DFT results

According to GW (G0W0@PBEsol), rhombohedral tin cadmium telluride (SnCd<sub>4</sub>Te<sub>5</sub>) [R3m] has a theoretical direct band gap of 1.427 eV. According to r2SCAN+D3(BJ), HfTiSnS6 [R-3, No. 148] (ε_[11-20] = +0.75%, uniaxial) has a theoretical direct band gap of 0.997 eV. At the HSE06 level, La2SiO5 [C2/c] (-3% biaxial strain in the (001) plane) shows a theoretical direct band gap of 5.627 eV. According to HSE06, tetragonal Na<sub>4</sub>O<sub>5</sub>Te [I4] has a theoretical direct band gap of 3.760 eV. At the HSE06 level, cubic Mg<sub>2</sub>Se<sub>4</sub>Si [Fd-3m] shows a theoretical direct band gap of 0.943 eV. At the DD-RSH-CAM level, monoclinic N<sub>2</sub>Se<sub>2</sub>Sr<sub>5</sub> [C2/m] ((001) plane strained biaxially by +3%) shows a theoretical direct band gap of 1.955 eV. At the WC level, HfTi3Si2C6 [P3m1] (+2.4% uniaxial strain along [11-20], other dimensions held) shows a theoretical direct band gap of 0.830 eV. According to r2SCAN+D3(BJ), AsCl5 [C2/m] (at 2 GPa) has a theoretical direct band gap of 1.638 eV. At the B3LYP level, orthorhombic CdHg<sub>2</sub>S<sub>2</sub>Se [Cmc2<sub>1</sub>] (under an applied pressure of 1.5 GPa) shows a theoretical direct band gap of 1.157 eV. According to LDA, CaAl2S4 [I422] (+1.6% uniaxial strain along [100], other dimensions held) has a theoretical direct band gap of 3.456 eV. When unstrained CaAl2S4 (Fddd) is measured, the band gap is 4.63 eV (single crystal, 300 K, optical energy gap). At the LDA level, monoclinic O<sub>8</sub>S<sub>2</sub>Zr [C2/m] (cell parameters taken from PtS<sub>2</sub>O<sub>8</sub>) shows a theoretical direct band gap of 3.430 eV. According to GW (G0W0@PBEsol), monoclinic Al<sub>8</sub>As<sub>4</sub>GaInP<sub>6</sub> [Pm] has a theoretical direct band gap of 1.890 eV. At the DD-r2SCANH level, orthorhombic rubidium copper magnesium sulfide (RbCuMgS<sub>2</sub>) [Cmme] shows a theoretical direct band gap of 4.135 eV. According to r2SCAN, tetragonal uranium tin oxide (USnO<sub>4</sub>) [I4<sub>1</sub>/amd] (remark: doubtful: the gap is so narrow that the bands may be crossed or inverted) has a theoretical direct band gap of 0.123 eV. At the GW (G0W0@HSE06) level, triclinic C<sub>8</sub>H<sub>6</sub>F<sub>3</sub>NO [P-1] (under an applied pressure of 3 GPa) shows a theoretical direct band gap of 5.849 eV. At the GLLB-SC level, hexagonal C<sub>3</sub>N<sub>8</sub>Si<sub>3</sub> [P-6] shows a theoretical direct band gap of 4.151 eV. According to evGW@r2SCAN, tetragonal lanthanum scandium rhodium telluride (LaScRh<sub>2</sub>Te<sub>2</sub>) [P-4m2] has a theoretical direct band gap of 0.849 eV. According to LDA, Cs2Ba2PAs [P4mm] has a theoretical direct band gap of 0.802 eV. According to MN15, orthorhombic Ag<sub>4</sub>BaCaGe<sub>2</sub>S<sub>8</sub> [P222] has a theoretical direct band gap of 3.147 eV. At the evGW@r2SCAN level, orthorhombic-I zirconium dioxide [Pbca] (shear strain of +1.5% between the [010] and [001] directions) shows a theoretical direct band gap of 5.821 eV. Measurements on unstrained ZrO2 (monoclinic, P21/c) find a smallest direct gap of 5.3 eV (electron energy loss spectroscopy). At the TPSSh level, monoclinic C<sub>10</sub>H<sub>8</sub>BrN<sub>3</sub>O<sub>2</sub> [P2<sub>1</sub>/m] shows a theoretical direct band gap of 3.167 eV. At the TASK level, trigonal GeOSe [P3<sub>1</sub>] shows a theoretical direct band gap of 2.965 eV. According to LC-ωPBE, monoclinic HfS<sub>2</sub>Se<sub>4</sub>Sn<sub>2</sub> [Cm] (uniaxial strain ∥ [010]: +2.4%) has a theoretical direct band gap of 6.270 eV. According to rMGGAC, monoclinic Hf<sub>2</sub>S<sub>5</sub>Se<sub>3</sub>Zr<sub>2</sub> [Pm] has a theoretical direct band gap of 1.156 eV. According to PBE0, tetragonal mercury lead selenide (HgPbSe<sub>2</sub>) [P-4m2] (cell parameters taken from HgPbS<sub>2</sub>) has a theoretical direct band gap of 1.970 eV. According to HSE06, GaBPAs [Pmm2] has a theoretical direct band gap of 1.119 eV. At the QSGW level, tetragonal calcium hafnium titanium oxide (Ca<sub>2</sub>HfTiO<sub>6</sub>) [I4/m] (uniaxial strain ∥ [100]: +2.4%) shows a theoretical direct band gap of 5.795 eV. According to HSE06, monoclinic Ag<sub>2</sub>Se<sub>2</sub>SiTe<sub>2</sub>Zn [C2] (uniaxial strain ∥ [100]: -2%) has a theoretical direct band gap of 1.224 eV. At the evGW@r2SCAN level, orthorhombic Cl<sub>3</sub>OP [Pmn2<sub>1</sub>] (under an applied pressure of 3 GPa) shows a theoretical direct band gap of 9.003 eV and a 50th-percentile optical transition energy of 14.81 eV. According to HSE06, pyrochlore-type indium disilicate ((001) plane strained biaxially by -1%) has a theoretical direct band gap of 4.398 eV, an energy difference ΔE with respect to the unstrained lattice of 3.265 meV per atom and a half-trace of the in-plane stress tensor (compression negative) of -5.311 GPa. At the HSE06 level, an isolated sheet of indium(III) bromide shows a theoretical direct band gap of 4.269 eV. According to HSE06, monoclinic Br<sub>6</sub>CsI [C2/m] (remark: doubtful: it relaxed to a cell whose proportions differ from the given one's by over 8%) has a theoretical direct band gap of 2.384 eV and a relative energy vs. the P-1 polymorph of 26.88 meV per atom.